Simulation summary

Q: What does r2SCAN+D3(BJ) give for orthorhombic FeAs2O (No. 26) (-2.4% uniaxial strain along [100])?
A: The net spin moment is 0.0 μ_B/atom.

Q: What does HSE06+D3(BJ) give for trigonal TiPt2Se4Te2 (No. 164) (+2% uniaxial strain along [11-20], other dimensions held)?
A: The net spin moment is 0.0 μ_B/atom.

Task: estimate the rVV10 result for hexagonal VSSe (No. 186).
Answer: net spin moment 0.3 μ_B/atom

Task: estimate the hybrid DFT (HSE06) result for tetragonal FeNi2CuN (No. 123).
Answer: net spin moment 0.8 μ_B/atom

Q: What does hybrid DFT (HSE06) give for cubic Mn3Cu (No. 221) (on the lattice of Mn3Pt)?
A: The net spin moment is 3.0 μ_B/atom.

Q: What does DFT (r2SCAN) give for L10 CoPt (+2% uniaxial strain along [001])?
A: The net spin moment is 1.2 μ_B/atom.
When unstrained CoPt (P4/mmm) is measured, the net moment is 1.2 μB/atom.

Task: estimate the PBEsol+SOC result for ZrTiPbO2 (Cmcm).
Answer: net spin moment 0.1 μ_B/atom

Task: estimate the DFT (LDA) result for rhombohedral BaCrF6 (No. 166) (-1% biaxial strain in the (0001) plane).
Answer: net spin moment 0.2 μ_B/atom

Q: What does r2SCAN+rVV10 give for spinel MgV2O4 (+1.6% uniaxial strain along [001]) (remark: not the ground state)?
A: The net spin moment is 0.6 μ_B/atom.

Task: estimate the DFT (PBEsol) result for tetragonal Co2IrSi3 (No. 123) (on the lattice of Ru2IrSi3).
Answer: net spin moment 0.0 μ_B/atom

Task: estimate the DFT (PBEsol) result for tetragonal FeRh3Al2 (No. 123) (+3% uniaxial strain along [100], other dimensions held).
Answer: net spin moment 0.7 μ_B/atom

Task: estimate the hybrid DFT (HSE06) result for rhombohedral CeCuSeTe (No. 166).
Answer: net spin moment 0.2 μ_B/atom

Q: What does TM give for eta-Mn3N2 (+1.5% biaxial strain in the (001) plane)?
A: The net spin moment is 0.0 μ_B/atom.

Q: What does optB86b-vdW+U give for monoclinic RbCrTeS (No. 8)?
A: The net spin moment is 0.8 μ_B/atom.

Q: What does optB86b-vdW+SOC give for hexagonal VPdGa (No. 189)?
A: The net spin moment is 0.2 μ_B/atom.

Task: estimate the hybrid DFT (HSE06) result for BaSrMnTeO6 (F-43m) (remark: not the ground state).
Answer: net spin moment 0.5 μ_B/atom

Task: estimate the hybrid DFT (HSE06) result for trigonal BaMn2P2 (No. 164) (remark: doubtful: it relaxed to a cell whose proportions differ from the given one's by over 8%).
Answer: net spin moment 2.0 μ_B/atom

Task: estimate the hybrid DFT (HSE06) result for cubic ErPtBi (No. 216) (+1% biaxial strain in the (001) plane).
Answer: net spin moment 1.0 μ_B/atom

Task: estimate the DFT (PBEsol) result for tetragonal EuLiSF (No. 129).
Answer: net spin moment 1.8 μ_B/atom

Task: estimate the r2SCAN+D3(BJ) result for trigonal HfV2S4Se2 (No. 164) (on the lattice of HfZr2S4Se2).
Answer: net spin moment 0.2 μ_B/atom

Q: What does v2-sregTM give for hexagonal Ni3N (No. 187)?
A: The net spin moment is 0.2 μ_B/atom.

Task: estimate the mBEEF result for cubic Mn2FeIn (No. 216) (remark: not the ground state).
Answer: net spin moment 2.6 μ_B/atom

Task: estimate the MS-B86bl result for Sr2ZrFeO6 (Fm-3m).
Answer: net spin moment 0.2 μ_B/atom

Task: estimate the hybrid DFT (HSE06) result for rhombohedral CaReF6 (No. 148) (+2% biaxial strain in the (11-20) plane).
Answer: net spin moment 0.4 μ_B/atom